Simulation summary

rhombohedral AgInTe₂ (silver indium telluride) in R-3m; LDA (VWN); calculated band gap: 0.00 eV; vs experiment: AgInTe2 (I-42d): band gap 0.96 eV
MoS₂ (molybdenum sulfide), two-dimensional structure; r2SCAN meta-GGA; valence band maximum below the vacuum level: 6.11 eV
YCo3 in R-3m, -1.6% biaxial strain in the (0001) plane; PET-OMat-S (machine-learned potential); atomic volume: 14.1 Å³/atom; vs experiment: unstrained YCo3 (R-3m): volume 14.79 Å³/atom (diffraction)
triclinic NaBiV₄O₁₂ (sodium bismuth vanadium oxide) in P-1, at 5 GPa; r2SCAN meta-GGA; atomic volume: 11.7 Å³/atom
rhombohedral Al₂SeS in R3m; r2SCAN+D3(BJ); calculated minimum direct band gap: 2.820 eV
TiVO₄ (titanium vanadium oxide), two-dimensional structure, uniaxially strained in-plane by -0.75%, normal to a shortest lattice vector; DFT (PBEsol); calculated band gap: 0.00 eV
15R-SiC in R3m, +2.4% biaxial strain in the (0001) plane, other dimensions held; DFT (PBEsol); εs: 10.8; vs experiment: unstrained SiC (15R, R3m): static permittivity 9.66 (in the basal plane, 300 K)
monoclinic Mg₄SSe₃ in Pm; DFT-LDA; calculated band gap: 2.54 eV
orthorhombic TaNb₃As₂P₂ in Pmm2, -1.2% isotropic strain within the (001) plane; PET-MAD-S 1.6 (machine-learned potential); atomic volume: 16.5 Å³/atom
WMo3O12 in Pm, +2.4% uniaxial strain along [100], other dimensions held; DFT (PBEsol); calculated band gap: 1.67 eV
orthorhombic In₄P₃As in Amm2; r2SCAN meta-GGA; hole effective mass (harmonic mean over directions): 0.131 m₀
SnO (tin oxide), two-dimensional structure, +1.5% uniaxial strain along the shortest lattice vector; LDA (VWN); calculated minimum direct band gap: 3.168 eV
trigonal Mg₃CdZn₂Se₆ (magnesium cadmium zinc selenide) in P3m1, under +1.12% shear between [1-100] and [0001]; DFT (PBE); mean nearest-neighbour (NN) spacing: 2.546 Å; shortest bond length from Se to its first coordination sphere: 2.483 Å; maximum first-shell bond length around selenium: 2.671 Å
orthorhombic V₂O₅ (vanadium oxide) in Cmcm; PBE+D3(BJ); unit-cell edge length a: 3.548 Å; b lattice parameter: 9.869 Å; lattice parameter c: 11.49 Å; mass density: 3.003 g/cc; mean nearest-neighbour (NN) spacing: 1.699 Å; vs experiment: V2O5 (orthorhombic, Pmmn): density 3.35 g/cm³ (theoretical density)
tetragonal Mg₂SSe in P-4m2, +2% isotropic strain within the (001) plane; MACE-MPA-0+D3(BJ) (machine-learned potential); E(ε) − E(0): 2.706 meV atom⁻¹; average in-plane stress (σxx + σyy)/2 (tensile > 0): 0.862 GPa
hexagonal In₂GaAlO₆ (indium gallium aluminum oxide) in P-6m2, +3% isotropic strain within the (11-20) plane; HSE06@PBE; calculated minimum direct band gap: 3.120 eV